Simulation summary

According to DFT (LDA), In4PAs3 (Amm2) has an average volume per atom of 27 Å³ per atom.
According to GFN1-xTB (tight binding), monoclinic ordered Si₀.₅Ge₀.₅ (Pm) (+0.8% uniaxial deformation along [010]) has an average volume per atom of 23 Å³ per atom.
At the DFT-r2SCAN level, monoclinic Sc₄SiO₈ (C2/m) (P = 1.5 GPa) shows an average volume per atom of 11 Å³ per atom.
At the rev-vdW-DF2 level, Ge8SSe4Te3 (Pm) (+1.5% uniaxial strain along [010]) shows an average volume per atom of 25 Å³ per atom.
At the PET-OMAD-S (machine-learned potential) level, monoclinic ordered Ta₀.₂₅Nb₀.₇₅P (Pm) (+0.5% uniaxial deformation along [001]) shows an average volume per atom of 17 Å³ per atom.
At the DFT-PBEsol level, hexagonal Cr₂CN (P6̄m2) ((101̄0) plane strained biaxially by -1.2%) shows an average volume per atom of 8 Å³ per atom.
According to DFT-PBEsol, tetragonal NiFeMn₂ (P4mm) (+1.5% uniaxial deformation along [100]) (remark: doubtful) has an average volume per atom of 11 Å³ per atom.
In the lab, NiSi (Pnma) shows a volume of 12.15 Å³/atom (diffraction). According to DFT-PBE, B20 NiSi (P213) has an average volume per atom of 12 Å³ per atom.